Compound & Symmetry & Theory & Remark & Result & experiment \\
\hline
Ba$_{6}$SbB$_{3}$S$_{12}$ & P2$_{1}$/c, no. 14 & GGA-PBEsol & - & a 12.767 angstrom; b lattice parameter 20.896 angstrom; lattice constant c 8.279 angstrom; lattice angle β 101.51 degrees & - \\
Ba$_{3}$NiSb$_{2}$O$_{9}$ & P6$_{3}$mc, no. 186 & HSEsol & - & a 5.739 angstrom; lattice constant c 14.169 angstrom & a = 5.837, c = 14.392 Å (diffraction) \\
L12 LaPd3 & Pm-3m & r2SCAN meta-GGA & - & a 4.213 angstrom & a = 4.233 Å (ordered Cu3Au type) \\
lithium orthothiogermanate & Pnma, no. 62 & vdW-DF-cx & - & a 14.111 angstrom; b lattice parameter 7.737 angstrom; lattice constant c 6.121 angstrom & a = 14.034, b = 7.755, c = 6.15 Å (diffraction, on the paper's own axes) \\
β-Ga2Se3 & Cc & AM05 & - & a 6.720 angstrom; b lattice parameter 11.804 angstrom; lattice constant c 6.678 angstrom; lattice angle β 108.60 degrees & a = 6.66 Å (diffraction structure determination, on the paper's own axes) \\
chiolite (Na$_{5}$Al$_{3}$F$_{14}$) & - & GGA-PBEsol & - & a 7.021 angstrom; lattice constant c 10.449 angstrom & a = 7.019, c = 10.41 Å (chiolite) \\
antimony selenide iodide & Pnma, no. 62 & AM05 & it relaxed far from the starting structure & a 8.786 angstrom; b lattice parameter 4.107 angstrom; lattice constant c 11.563 angstrom & a = 8.708, b = 4.131, c = 10.422 Å (on the paper's own axes) \\
NaVSi2O6 & C2/c & PBE+D3 & - & a 9.699 angstrom; b lattice parameter 8.689 angstrom; lattice constant c 5.285 angstrom; lattice angle β 106.10 degrees & a = 9.634, b = 8.741, c = 5.296 Å (on the paper's own axes) \\
MnP-type platinum monosilicide & - & r2SCANh & - & a 5.620 angstrom; b lattice parameter 3.572 angstrom; lattice constant c 5.957 angstrom & a = 5.61, b = 3.6, c = 5.95 Å (powder, X-ray diffraction, on the paper's own axes) \\
Sm$_{2}$Ti$_{2}$O$_{5}$S$_{2}$ & I4/mmm, no. 139 & rVV10 & - & a 3.850 angstrom; lattice constant c 23.406 angstrom & a = 3.819, c = 22.964 Å (diffraction) \\
δ′-LiAl3 & Pm-3m & HSE06+D3 & - & a 3.940 angstrom & a = 4.01 Å (δ' (L1_2), precipitate in Al-Li alloys) \\
AgPd(IO$_{3}$)$_{3}$ & P$\bar{1}$, no. 2 & DFT-LDA & - & a 7.399 angstrom; b lattice parameter 7.710 angstrom; lattice constant c 7.989 angstrom; lattice angle α 63.91 degrees; lattice angle β 77.98 degrees; γ 83.30 degrees & - \\
TlHgCl$_{3}$ & Pnma, no. 62 & r2SCAN meta-GGA & - & a 9.191 angstrom; b lattice parameter 4.362 angstrom; lattice constant c 14.116 angstrom & a = 9.16, b = 4.355, c = 14.04 Å (powder X-ray diffraction, on the paper's own axes) \\
GdPdBi & F$\bar{4}$3m, no. 216 & vdW-DF2 & - & a 6.998 angstrom & a = 6.68 Å (single crystal, XRD on crystal facets) \\
B2 RhGa & Pm$\bar{3}$m, no. 221 & vdW-DF2 & - & a 3.136 angstrom & a = 3.006 Å (B2) \\
hexagonal Sc$_{3}$In & - & DFT-LDA & - & a 6.241 angstrom; lattice constant c 5.067 angstrom & a = 6.421 Å (Ni3Sn type) \\
antifluorite disodium sulfide & Fm$\bar{3}$m, no. 225 & r2SCAN+D4 & - & a 6.494 angstrom & a = 6.539 Å (antifluorite) \\
Tl$_{4}$PbTe$_{3}$ & I4/mcm, no. 140 & r2SCAN+D4 & - & a 8.912 angstrom; lattice constant c 13.225 angstrom & a = 8.849, c = 13.059 Å (diffraction) \\
NaYbP$_{2}$S$_{6}$ & P$\bar{1}$, no. 2 & RPBE & - & a 7.203 angstrom; b lattice parameter 7.494 angstrom; lattice constant c 9.544 angstrom; lattice angle α 85.00 degrees; lattice angle β 87.18 degrees; γ 87.68 degrees & - \\
platinum manganese & P4/mmm, no. 123 & r2SCAN meta-GGA & - & a 2.952 angstrom; lattice constant c 3.453 angstrom & a = 2.827 Å (β1, primitive tetragonal, 50 at.% Pt, c/a = 1.298, X-ray diffraction) \\
BaNd$_{2}$Ti$_{3}$O$_{10}$ & P2$_{1}$/m, no. 11 & HSEsol & it relaxed far from the starting structure & a 7.621 angstrom; b lattice parameter 7.536 angstrom; lattice constant c 14.301 angstrom; lattice angle β 97.54 degrees & - \\
fluorite-type lanthanum dihydride & Fm$\bar{3}$m, no. 225 & GGA-PBEsol & - & a 5.595 angstrom & a = 5.666 Å (fluorite, 298 K) \\
CaZn2N2 & P-3m1 & revTPSS & - & a 3.452 angstrom; lattice constant c 5.959 angstrom & a = 3.464, c = 6.01 Å (powder X-ray diffraction) \\
BaIrO3 & Pm-3m & RPBE & - & a 4.096 angstrom & a = 4.101 Å (diffraction) \\
Ca$_{5}$(BO$_{3}$)$_{3}$F & Cm, no. 8 & BLYP & - & a 8.246 angstrom; b lattice parameter 16.357 angstrom; lattice constant c 3.596 angstrom; lattice angle β 100.77 degrees & a = 8.129, b = 16.051, c = 3.539 Å (diffraction structure determination, on the paper's own axes) \\
orthorhombic calcium zirconium oxide & - & HSE06+D3 & - & a 5.715 angstrom; b lattice parameter 7.931 angstrom; lattice constant c 5.523 angstrom & a = 4.02 Å (perovskite, on the paper's own axes) \\
K4Ge(P2S6)2 & C2/c & optB86b-vdW & - & a 11.937 angstrom; b lattice parameter 7.743 angstrom; lattice constant c 23.246 angstrom; lattice angle β 99.62 degrees & - \\
BaSn5 & P6/mmm & SCAN & - & a 5.391 angstrom; lattice constant c 7.132 angstrom & a = 5.368, c = 7.097 Å (hexagonal, AlB2-derived variant, 300 K, powder x-ray diffraction with Si internal standard) \\
rhombohedral TiF3 & R-3c & vdW-DF-cx & - & a 5.532 angstrom; lattice constant c 13.568 angstrom & a = 5.434, c = 13.642 Å (diffraction) \\
scheelite-type lead(II) molybdate & - & GGA-PBEsol & - & a 5.431 angstrom; lattice constant c 11.992 angstrom & a = 5.435, c = 12.11 Å (wulfenite) \\
stolzite (lead(II) tungstate) & - & SCAN & - & a 5.462 angstrom; lattice constant c 12.007 angstrom & a = 5.46, c = 12.05 Å (stolzite) \\
Ti$_{3}$GeC$_{2}$ MAX phase & - & r2SCAN+rVV10 & - & a 3.084 angstrom; lattice constant c 17.762 angstrom & a = 3.07, c = 17.76 Å \\